Calculated properties

anatase hafnium oxide [I4_1/amd] was studied in PBE0, where its theoretical smallest direct gap equals 7.079 eV. Experimentally, HfO2 (phase not stated) has a smallest direct gap of 5.9 eV. Within SevenNet-0 (machine-learned potential), Sr2InNbO6 [Fm-3m] is found to have an atomic volume of 14.2 Å^3/atom. In the lab, Sr2InNbO6 (P21/c) shows a volume of 13.35 Å³/atom (diffraction). Within DFT-PBEsol, chalcopyrite cadmium tin arsenide is found to have a Hill-averaged shear modulus GH of 23.80 GPa, a VRH-averaged elastic modulus E of 62.38 GPa, an elastic stiffness constant C11 of 75.33 GPa, an elastic stiffness constant C12 of 44.92 GPa, an elastic stiffness constant C13 of 44.80 GPa and an elastic stiffness constant C33 of 74.26 GPa. When it is measured, the Young's modulus is 75.3 GPa. Within DFT-r2SCAN, cubic LiMgPdCd [F-43m] is found to have an atomic volume of 16.8 Å^3/atom. Within rev-vdW-DF2, PbGeBiAs [R3m] (-0.75% biaxial strain in the (10-10) plane) is found to have a c of 29.66 Å, a mass density of 8.148 g/cm^3, a ⟨dNN⟩ of 2.667 Å, a smallest first-neighbour distance of germanium of 2.442 Å, a largest Ge–ligand distance in the first coordination shell of 2.448 Å and a strain component in the direction normal to (10-10) of 0.481 %. WO3 [Pm-3m] was studied in DFT-PBE, where its Hill-averaged shear modulus GH equals 126.8 GPa, its VRH-averaged elastic modulus E equals 321.9 GPa, its elastic stiffness constant C11 equals 609.7 GPa, its elastic stiffness constant C12 equals 43.32 GPa and its elastic stiffness constant C44 equals 69.06 GPa. Within DFT-r2SCAN, trigonal GaBP2 [P-3m1] is found to have an atomic volume of 14.5 Å^3/atom. orthorhombic FeCoPtNi [Pmmm] (uniaxially strained by +2% along [010]) was studied in DFT-PBEsol, where its a-axis length equals 3.553 Å, its unit cell dimension b equals 3.679 Å, its c equals 3.664 Å, its mass density equals 12.78 g/cm^3, its ⟨dNN⟩ equals 2.552 Å and its smallest first-neighbour distance of cobalt equals 2.552 Å. Within PBEsol+D3(BJ), SrAgSF [P4/nmm] (-2.4% uniaxial strain along [001]) is found to have an E(ε) − E(0) of 1.804 meV per atom and an applied uniaxial stress (σ > 0 for tension) of -1.289 GPa. Within SCAN, a two-dimensional structure of WSSe (isotropic in-plane strain of +1.5%) is found to have an E(ε) − E(0) of 6.993 meV per atom and a mean in-plane 2D stress (positive = tensile) of 2.474 N/m. monoclinic Cu3Al5 [Pm] (-3.6% biaxial strain parallel to (001), zero out-of-plane strain) was studied in DFT (LDA), where its DOS near EF (about ±0.2 eV) equals 0.276 states/eV per atom. Within DFT (LDA), monoclinic CuInF4 [C2/m] (-2.4% biaxial strain parallel to (001), zero out-of-plane strain) is found to have a theoretical band gap Eg of 0.00 eV. tetragonal Ti2Ta2Co5Ni [P4mm] (uniaxially strained by +2% along [001]) was studied in DFT-PBEsol, where its a-axis length equals 2.988 Å, its c equals 14.27 Å, its mass density equals 10.57 g/cm^3, its ⟨dNN⟩ equals 2.523 Å, its smallest first-neighbour distance of nickel equals 2.453 Å and its largest Ni–ligand distance in the first coordination shell equals 2.586 Å. Within DFT-PBEsol, trigonal CsAu3Se2 [P-3m1] (in the unit cell of CsAu3S2) is found to have a theoretical smallest direct gap of 1.690 eV. Within PBE+D4, orthorhombic ZnCdSeTe [Pmm2] (uniaxially strained by +2% along [010]) is found to have an atomic volume of 28.9 Å^3/atom. monoclinic Sc3Al2N5 [C2/m] (+3% biaxial strain parallel to (100), zero out-of-plane strain) was studied in PET-OMAD-S (machine-learned potential), where its E(ε) − E(0) equals 27.58 meV per atom and its half-trace of the in-plane stress tensor (compression negative) equals 13.60 GPa.